Computed values

| formula | symmetry | system | expt. | method | result |
|---|---|---|---|---|---|
| tetragonal ordered TlSe0.5S0.5 | P4/mbm | temperature: 300 | - | r²SCAN+rVV10 | lattice thermal conductivity along c at 300 K by the Boltzmann equation in r2SCAN 1.01 W/(m K) |
| monoclinic ordered Cs1.5Rb0.5PbGe | C2 | temperature: 300 | - | r²SCAN+rVV10 | lattice thermal conductivity along c at 300 K by the Boltzmann equation in r2SCAN 0.18 W/(m K) |
| IrSiSe3 | P-31m | temperature: 300 | - | r²SCAN+rVV10 | lattice thermal conductivity along c at 300 K by the Boltzmann equation in r2SCAN 1.54 W/(m K) |
| beta-Ge3N4 | P63/m | temperature: 300 | - | DFT-r2SCAN | lattice thermal conductivity along c at 300 K by the Boltzmann equation in r2SCAN 104.17 W/(m K); ratio of the lattice thermal conductivity to the linear expansion at 300 K in r2SCAN 36.95 MW/m |
| triclinic Al1 Ga1 In2 Si1 Te4 | P1 | temperature: 300 | - | r²SCAN+rVV10 | lattice thermal conductivity along c at 300 K by the Boltzmann equation in r2SCAN 4.61 W/(m K) |
| CaSe | P63/mmc | temperature: 300 | - | DFT-r2SCAN | lattice thermal conductivity along c at 300 K by the Boltzmann equation in r2SCAN 8.89 W/(m K) |
| cubic As4 Sn3 | P-43m | temperature: 300 | - | r²SCAN+rVV10 | lattice thermal conductivity along c at 300 K by the Boltzmann equation in r2SCAN 9.51 W/(m K) |
| tetragonal Al1 Re1 Si1 | I4mm | temperature: 300, grain: 20 | - | r²SCAN+rVV10 | lattice thermal conductivity along c at 300 K by the Boltzmann equation in r2SCAN 23.93 W/(m K) |
| orthorhombic Ag1 Al1 Se2 | P2_12_12_1 | temperature: 300 | - | r²SCAN+rVV10 | lattice thermal conductivity along c at 300 K by the Boltzmann equation in r2SCAN 0.33 W/(m K) |
| tetragonal Be1 Cu1 Li1 S4 Si1 | I-4 | temperature: 300 | - | DFT-r2SCAN | lattice thermal conductivity along c at 300 K by the Boltzmann equation in r2SCAN 7.83 W/(m K) |
| tetragonal Al1 Mg2 N4 Sb1 | I-4 | temperature: 300 | - | r²SCAN+rVV10 | lattice thermal conductivity along c at 300 K by the Boltzmann equation in r2SCAN 55.35 W/(m K) |
| chalcopyrite CuBS2 | - | temperature: 300 | - | DFT-r2SCAN | lattice thermal conductivity along c at 300 K by the Boltzmann equation in r2SCAN 12.95 W/(m K) |
| tetragonal Al2 Sn1 Te1 | I-42d | temperature: 300 | - | DFT-r2SCAN | lattice thermal conductivity along c at 300 K by the Boltzmann equation in r2SCAN 16.76 W/(m K); rise in the lattice thermal conductivity in r2SCAN at 300 K with one isotope of each element 6.3 % |
| triclinic Al1 F7 Mg2 | P-1 | temperature: 300, grain: 20 | - | DFT-r2SCAN | lattice thermal conductivity along c at 300 K by the Boltzmann equation in r2SCAN 7.71 W/(m K) |
| hexagonal In1 N4 P2 | P-62m | temperature: 300 | - | DFT-r2SCAN | lattice thermal conductivity along c at 300 K by the Boltzmann equation in r2SCAN 13.94 W/(m K) |
| orthorhombic Li2 O3 Si1 | Cmc2_1 | temperature: 300 | - | DFT-r2SCAN | lattice thermal conductivity along c at 300 K by the Boltzmann equation in r2SCAN 15.95 W/(m K) |
| rhombohedral Ca8 Li2 O9 | R-3m | temperature: 300, grain: 20 | - | DFT-r2SCAN | lattice thermal conductivity along c at 300 K by the Boltzmann equation in r2SCAN 10.62 W/(m K) |
| LaAgZnTeO6 | P21 | temperature: 300 | - | DFT-r2SCAN | lattice thermal conductivity along c at 300 K by the Boltzmann equation in r2SCAN 1.47 W/(m K) |
| zinc-blende MgSe | - | temperature: 300 | - | DFT-r2SCAN | lattice thermal conductivity along c at 300 K by the Boltzmann equation in r2SCAN 26.83 W/(m K); rise in the lattice thermal conductivity in r2SCAN at 300 K with one isotope of each element 11.0 % |
| monoclinic Ag1 B2 Li1 S6 Sr2 | P2_1/c | temperature: 300 | - | DFT-r2SCAN | lattice thermal conductivity along c at 300 K by the Boltzmann equation in r2SCAN 0.42 W/(m K) |
| tetragonal As1 Ba1 Ge1 Sb1 Sn1 | P4_2 | temperature: 300 | - | DFT-r2SCAN | lattice thermal conductivity along c at 300 K by the Boltzmann equation in r2SCAN 0.43 W/(m K) |
| monoclinic F1 O1 Y1 | P2_1/m | temperature: 300 | - | DFT-r2SCAN | lattice thermal conductivity along c at 300 K by the Boltzmann equation in r2SCAN 11.21 W/(m K) |
| MgZn7Pd2O10 | P-4m2 | temperature: 300, grain: 20 | - | DFT-r2SCAN | lattice thermal conductivity along c at 300 K by the Boltzmann equation in r2SCAN 12.40 W/(m K) |
| InGa3N4 | I-42m | temperature: 300 | In0.25Ga0.75N (alloy, P63mc): thermal conductivity 2.8 W/(m K) (film, 608 nm, 295 K, time-domain thermoreflectance) | DFT-r2SCAN | lattice thermal conductivity along c at 300 K by the Boltzmann equation in r2SCAN 81.84 W/(m K) |
| orthorhombic Lu2 S5 Sn1 | Imm2 | temperature: 300 | - | DFT-r2SCAN | lattice thermal conductivity along c at 300 K by the Boltzmann equation in r2SCAN 4.17 W/(m K) |
| rhombohedral Al1 Be2 C1 N1 | R3m | temperature: 300 | - | DFT-r2SCAN | lattice thermal conductivity along c at 300 K by the Boltzmann equation in r2SCAN 45.99 W/(m K) |
| trigonal Al1 C1 N1 Si1 | P3m1 | temperature: 300, grain: 20 | - | DFT-r2SCAN | lattice thermal conductivity along c at 300 K by the Boltzmann equation in r2SCAN 234.64 W/(m K) |
| Ag2InAlTe4 | I-4 | temperature: 300 | - | DFT-r2SCAN | lattice thermal conductivity along c at 300 K by the Boltzmann equation in r2SCAN 1.55 W/(m K) |
| w-AlN | - | temperature: 300, grain: 20 | thermal conductivity 170 W/(m K) (packaging material) | r²SCAN+rVV10 | lattice thermal conductivity along c at 300 K by the Boltzmann equation in r2SCAN 320.52 W/(m K) |
| orthorhombic O9 Ta2 Ti2 | Pmmn | temperature: 300 | - | DFT-r2SCAN | lattice thermal conductivity along c at 300 K by the Boltzmann equation in r2SCAN 5.19 W/(m K) |
| tetragonal Ag2 Mg1 Si1 Te4 | I-4 | temperature: 300 | - | r²SCAN+rVV10 | lattice thermal conductivity along c at 300 K by the Boltzmann equation in r2SCAN 0.81 W/(m K) |
| tetragonal Be1 Ge1 N2 | P-4m2 | temperature: 300 | - | DFT-r2SCAN | lattice thermal conductivity along c at 300 K by the Boltzmann equation in r2SCAN 67.24 W/(m K) |